Simulation summary

Task: estimate the PET-OMAD-S (machine-learned potential) result for Ge1 O6 Sn1 Zn2 in R3 (biaxially strained by +1% in the (0001) plane).
Answer: energy relative to the unstrained cell 2.473 meV/atom and mean in-plane stress, positive in tension 3.744 GPa

Measurements on unstrained SrRuO3 (orthorhombic perovskite, Pnma) find a saturation moment per atom of 0.28 μB.
Q: What does DFT (PBEsol) give for tetragonal perovskite SrRuO3 in I4/mcm (biaxially strained by -0.5% in the (001) plane)?
A: The net moment is 0.32 μB per atom.

Q: What does DFT (PBEsol) give for Ge1 Si5 in Imm2 (shear strain of +3.6% between the [100] and [001] directions)?
A: The energy relative to the unstrained cell is 5.934 meV/atom and the shear stress is 2.571 GPa.

Task: estimate the DFT (PBEsol) result for Al1 Nb1 O4 in P-4m2 (at a pressure of 10 GPa) (remark: doubtful).
Answer: mean electron mass 0.69 electron masses

Task: estimate the DFT (PBEsol) result for Ba2SrHf3O9 in Cmmm.
Answer: volume 14.3 Å³ per atom

Q: What does DFT-LDA give for Ge3 N8 Si3 in Pm?
A: The hole mass (harmonic mean over directions) is 1.209 m_e.

Q: What does DFT (PBEsol) give for Ta3SbO10 in Pmm2 (+2.4% uniaxial strain along [001])?
A: The lattice constant a is 3.803 Å, the lattice constant b is 3.853 Å, the lattice constant c is 13.34 Å, the density is 7.006 g/cm³, the mean distance to the nearest neighbour is 1.935 Å and the shortest distance from O to its first shell of neighbours is 1.885 Å.

Task: estimate the EAM (force field) result for Ni2Cu3 in C2/m (-3% biaxial strain in the (001) plane).
Answer: volume 11.3 Å³ per atom

Q: What does MACE-MPA-0 (machine-learned potential) give for B8 Mo1 W3 in P3m1 (remark: without LO-TO splitting)?
A: The top optical phonon is 867 cm⁻¹.

Q: What does DFT (PBEsol) give for Ba2 Sb2 Zn1 in Ibam (biaxially strained by +1% in the (001) plane, cell otherwise fixed)?
A: The energy relative to the unstrained cell is 1.794 meV/atom and the mean in-plane stress, positive in tension is 0.847 GPa.

Task: estimate the r2SCAN meta-GGA result for In4 N8 Sc3 Y1 in P3m1 (biaxially strained by -3% in the (11-20) plane, cell otherwise fixed).
Answer: mean distance to the nearest neighbour 2.102 Å, shortest distance from Y to its first shell of neighbours 2.151 Å and longest distance from Y to its first shell of neighbours 2.288 Å

Q: What does PET-MAD-S 1.6 (machine-learned potential) give for Mg1 O4 Zn3 in Amm2 (biaxially strained by -2.4% in the (010) plane)?
A: The energy relative to the unstrained cell is 9.354 meV/atom and the mean in-plane stress, positive in tension is -5.195 GPa.

Task: estimate the PET-OMAD-S (machine-learned potential) result for N4 Sc3 Ti1 in Pm-3m (biaxially strained by +1.5% in the (110) plane, cell otherwise fixed).
Answer: energy relative to the unstrained cell 8.412 meV/atom and mean in-plane stress, positive in tension 7.920 GPa

Q: What does DFT (PBEsol) give for Al1 In1 N3 Y1 in Imm2?
A: The calculated band gap is 1.40 eV.

Task: estimate the DFT (PBE) result for Mg2 S1 Se1 in R3m.
Answer: lowest optical phonon at the zone centre (negative if imaginary) 44.68 cm⁻¹, mean electronic relative permittivity 4.349, long-wavelength refractive index (mean over directions) 2.085 and birefringence (extraordinary less ordinary index) -0.005

Task: estimate the PET-OMAD-S+D3(BJ) (machine-learned potential) result for I1 Sb1 Se1 in Pnma (+1% strain applied along the [100] axis).
Answer: energy relative to the unstrained cell 0.316 meV/atom and uniaxial stress, positive in tension 0.359 GPa

Q: What does DFT (PBEsol) give for LiAsO3 in R-3c (+0.5% biaxial strain in the (0001) plane)?
A: The mean electron mass is 0.41 electron masses.

In the lab, TiO2 (P42/mnm) shows a volume of 10.39 Å³/atom (diffraction).
Task: estimate the PET-OMAD-S (machine-learned potential) result for TiO2 in Fd-3m.
Answer: volume 24.1 Å³ per atom

Q: What does DFT (PBE) give for Hf2 O8 Ti1 Zr1 in Pmm2 (biaxially strained by +2% in the (001) plane)?
A: The mean electron mass is 1.32 electron masses.

Q: What does PET-OMAD-S (machine-learned potential) give for TaP in I41md (-1.5% uniaxial strain along [100])?
A: The volume is 15.4 Å³ per atom.

Q: What does MACE-MPA-0+D3(BJ) (machine-learned potential) give for Al1 N2 Sc1 in I4_1/amd?
A: The energy of formation is -1.65 eV per atom.

Experiment gives O2 Zr1 (tetragonal, P42/nmc) at ambient pressure a band gap of 5.8 eV.
Task: estimate the HSE06@PBE result for O2 Zr1 in P4_2/nmc (at a pressure of 7.5 GPa).
Answer: calculated band gap 6.10 eV

Q: What does MS2 give for K2 O1 S3 Y2 in Pm?
A: The energy of formation is -2.22 eV per atom.

Task: estimate the GFN1-xTB (tight binding) result for B3N2P in Cm (remark: without LO-TO splitting).
Answer: top optical phonon 1027 cm⁻¹

Q: What does DFT (PBE) give for Al1 Ga6 In1 Sb8 in F-43m (biaxially strained by +1% in the (110) plane)?
A: The energy relative to the unstrained cell is 1.610 meV/atom and the mean in-plane stress, positive in tension is 0.904 GPa.

Q: What does DFT (PBE) give for O2 Se1 Y2 in P-3m1 (-2% strain applied along the [0001] axis)?
A: The hole mass (harmonic mean over directions) is 0.705 m_e, the energy relative to the unstrained cell is 3.484 meV/atom and the uniaxial stress, positive in tension is -3.104 GPa.

Task: estimate the DFT-LDA result for RbZr2PCl6 in P4/mmm (remark: doubtful: it includes the strain energy of another functional's geometry).
Answer: energy of formation -1.22 eV per atom

Task: estimate the DFT (PBEsol) result for LiLaW2Se8 in I-4.
Answer: calculated band gap 0.37 eV

Task: estimate the DFT (PBE) result for Au2 Sb1 in P4/nmm (with the lattice vectors of Zn2Sb).
Answer: density of states within about 0.2 eV of the Fermi level 0.392 states/eV per atom

Q: What does MACE-MPA-0 (machine-learned potential) give for MgSnS2 in P4/mmm?
A: The bulk modulus is 55 GPa.

Q: What does DFT-LDA give for LuNiP in F-43m?
A: The mean electron mass is 0.61 electron masses.

Task: estimate the vdW-DF-cx result for C1 N2 V6 in P312.
Answer: density of states within about 0.2 eV of the Fermi level 0.500 states/eV per atom